C in R-3m, sheet, 3 layers | revTPSS | calculated band gap 0.00 eV [measured: C (graphene): band gap = 0.5 eV (monolayer, film, epitaxial layer periodically bonded to SiC substrate, grown at 1360 C; not free-standing graphene, angle-resolved photoemission)]
SnGe2N4 in P21/m | PBEsol | mean distance from Sn to its 4 nearest neighbours 2.018 Å
Ga2Al2P3As in Cm, (010) surface, 3.9 Å film | PBEsol | electron affinity 3.63 eV
orthorhombic N3Nb2RuW(100) in No. 44, 8.4 Å thick layer | PBEsol | mean distance to the nearest neighbour 2.065 Å | distance between the film's outermost nuclei 6.915 Å | shortest distance between two atoms 1.990 Å
Ga4AlP2As3 in Cm | LDA | mean electron effective mass 0.08 electron masses
beta-N4Si3, neutral missing Si atom (v(Si)), 28-atom supercell | PBE | mean outward shift of the defect site's first shell of neighbours 0.133 Å | largest shift of a host atom 0.193 Å
tetragonal AsGa3Sb2(100) in No. 119, 6.3 Å thick layer | AM05 | calculated band gap 0.00 eV
monoclinic C5Nb2Ta3 in No. 12, neutral missing C atom (v(C)) (site 2 of 3), 30-atom supercell | LDA | density of states within about 0.4 eV of the Fermi level 0.344 states/eV per atom
rock-salt CNb | r2SCAN | density of states within about 0.2 eV of the Fermi level 0.357 states/eV per atom | mean Fermi velocity 8.398 10⁵ m/s
orthorhombic GeSi2 in No. 44, neutral Si-on-Ge antisite (Si(Ge)), 30-atom supercell, Ge-rich conditions | PBE | formation energy -0.09 eV
hexagonal Ge3La2Zn6 in No. 189 | r2SCAN | volume 19.2 Å³ per atom [measured: volume = 19.41 Å³/atom (diffraction)]
hexagonal BiHg2K2Sb in No. 187, neutral Bi-on-Sb antisite (Bi(Sb)), 24-atom supercell | PBEsol | calculated gap between filled and empty levels 0.000 eV
orthorhombic IIn in No. 63, sheet, 2-layer stack | PBE0@PBE | electron affinity 2.57 eV
orthorhombic GeNi2Si(010) in No. 26, 16.9 Å thick layer | PBE (remark: doubtful: it includes the strain energy of another functional's geometry) | surface energy 1.92 J/m²
monoclinic MoS6TiW in No. 8, sheet, 2-layer stack | optB88-vdW (remark: doubtful) | ionization potential 6.26 eV
rhombohedral AsI6Sb in No. 146 | PBE0@PBE | calculated smallest direct gap 3.315 eV